Q: What does r²SCAN+rVV10 give for NaBa3SiSb in Pmn21?
A: The theoretical band gap Eg is 0.37 eV.

Q: What does HSE06 give for magnesium metagermanate (MgGeO3) in R3c, no. 161?
A: The theoretical band gap Eg is 4.64 eV.
Measurements on MgGeO3 (Pbca) find an optical gap of 5.68 eV (polycrystal, 295 K, diffuse reflectance).

Task: estimate the r²SCAN+rVV10 result for CaTlP in P4/nmm, no. 129.
Answer: ΔEf -0.76 eV atom⁻¹

Q: What does LDA give for LaIr2Sn2 in I4/mmm?
A: The density ρ is 11.98 g/cm3 and the DOS at the Fermi level is 0.42 per eV per atom.

Q: What does r2SCAN give for K7Na3Cl10 in R-3m, no. 166 (remark: without LO-TO splitting)?
A: The maximum zone-center phonon frequency (no LO-TO splitting) is 224 cm-1.

Q: What does r²SCAN+rVV10 give for In2ICl in R-3m, no. 166?
A: The conduction-band density of states effective mass is 0.32 m₀, the m*e along the lightest axis is 0.31 m₀, the m*e along the heaviest axis is 0.35 m₀, the vertical energy gap from the conduction band edge to the next band up is 0.96 eV, the hole density-of-states effective mass is 0.66 m₀ and the lowest hole effective mass in any crystal direction is 0.27 m₀.

Q: What does r²SCAN+rVV10 give for Ba2Pt in P-3m1, no. 164?
A: The ΔEf is -0.67 eV atom⁻¹.

Task: estimate the PBEsol result for Th3Ru in Cmcm, no. 63.
Answer: ΔEf -0.29 eV atom⁻¹

Task: estimate the r2SCAN result for PaO2(IO3) in Pna2_1, no. 33.
Answer: static k value 12.8

Q: What does PBEsol give for Li2NiGe in F-43m, no. 216?
A: The V/N is 11.9 Å3/atom.

Q: What does a calculation of the electrons' pair interaction (RPA screening on LDA's bands) give for InPb3 in Pm-3m, no. 221?
A: The screened Coulomb parameter N(EF)⟨W⟩_FS is 0.24.

Task: estimate the DD-r²SCANH with spin-orbit coupling result for Bi4Re2O13 in P2_1, no. 4.
Answer: theoretical band gap Eg 4.39 eV